DFT results

According to DFT-PBEsol, Ti$_3$IrNi$_3$Si$_5$ (R3m, No. 160) ((0001) biaxial strain, ε = -1%) has a mean atomic volume of 14.4 A^3/atom.

At the PET-OMat-S (machine-learned potential) level, Ni2CuSn (P4/mmm) shows a Voigt–Reuss–Hill shear modulus of 56.89 GPa, an aggregate Young's modulus Y (VRH) of 151.1 GPa, an elastic tensor component C$_{11}$ of 209.3 GPa, an elastic tensor component C$_{12}$ of 104.6 GPa, an elastic tensor component C$_{13}$ of 125.3 GPa and an elastic tensor component C$_{33}$ of 191.9 GPa.

At the DFT-PBEsol level, AuIn₃Sr₄N₄ (I4mm) ((001) biaxial strain, ε = -1.5%) shows a density of states within about 0.4 eV of the Fermi energy of 0.355 states/eV per atom, an E$_{strain}$ of 4.000 meV/atom and a mean in-plane normal stress in the tension-positive convention of -2.188 GPa.

In the lab, unstrained TiCo3 (Pm-3m) shows a volume of 11.80 Å³/atom (diffraction). According to PET-OMat-S (machine-learned potential), L12 TiCo$_3$ (under uniaxial strain of -1.5% in the [111] direction) has a mean atomic volume of 11.3 A^3/atom.

According to AM05, Cu$_6$Sn (R$\bar{3}$m, No. 166) (under biaxial strain of +2.25% in the (10$\bar{1}$0) plane, other dimensions fixed) has a density of states within about 0.2 eV of the Fermi energy of 0.306 states/eV per atom.

At the DFT (r2SCAN) level, ScRhGaAl$_4$ (P4/mmm, No. 123) shows a mean atomic volume of 16.8 A^3/atom.

According to rev-vdW-DF2, Pd$_2$GeS$_6$ (C2/m, No. 12) has an energy at which optical absorption first reaches 10 per micrometre of 1.169 eV, a R(589 nm) of 53.01 %, a RI at 589 nm of 3.974, an extinction coefficient at 589 nm of 3.015, a RI at 193 nm of 2.007 and an extinction coefficient at 193 nm of 1.573.

At the hybrid DFT (HSE06) level, HAlSeO$_5$ (C2/c, No. 15) shows a ΔH$_f$ of -1.52 eV/atom.

At the DFT-PBEsol level, Ba$_2$GdSbO$_6$ double perovskite shows a ΔH$_f$ of -2.79 eV/atom.

According to DFT (r2SCAN), In$_4$GaAs$_5$ (I$\bar{4}$, No. 82) (lattice parameters set to In$_4$GaP$_5$ values) has a Voigt–Reuss–Hill shear modulus of 31.71 GPa, an aggregate Young's modulus Y (VRH) of 85.58 GPa, an elastic tensor component C$_{11}$ of 129.3 GPa, an elastic tensor component C$_{12}$ of 72.79 GPa and an elastic tensor component C$_{13}$ of 81.79 GPa.

According to rVV10, Ga$_3$N$_2$As (R32, No. 155) has a mean atomic volume of 21.2 A^3/atom.

At the DFT-PBEsol level, UNi$_4$Sn (F$\bar{4}$3m, No. 216) shows a ΔH$_f$ of -0.23 eV/atom.